{"formula": "güggenite (MgCu2O3)", "case": "Ir_Mg center, 1 in 8", "xc": "HSE06", "maximum site-projected spin moment [μB]": 0.714}
{"formula": "cubic MnO2", "sg": "No. 227", "xc": "r²SCAN", "remark": "not the ground state", "maximum site-projected spin moment [μB]": 2.711, "measured": "MnO2 (rutile, P42/mnm): ordered moment 2.34 μB (for Mn, neutron scattering)"}
{"formula": "trigonal Ir2BiO6 (11-20)", "sg": "No. 162", "case": "5.3 Å film", "xc": "HSE06", "remark": "not the ground state", "maximum site-projected spin moment [μB]": 0.262}
{"formula": "trigonal CsFeGaF6 (11-20)", "sg": "No. 149", "case": "5.4 Å film", "xc": "HISS", "remark": "doubtful: the result may have an error that comes from the set-up or the analysis", "maximum site-projected spin moment [μB]": 3.454}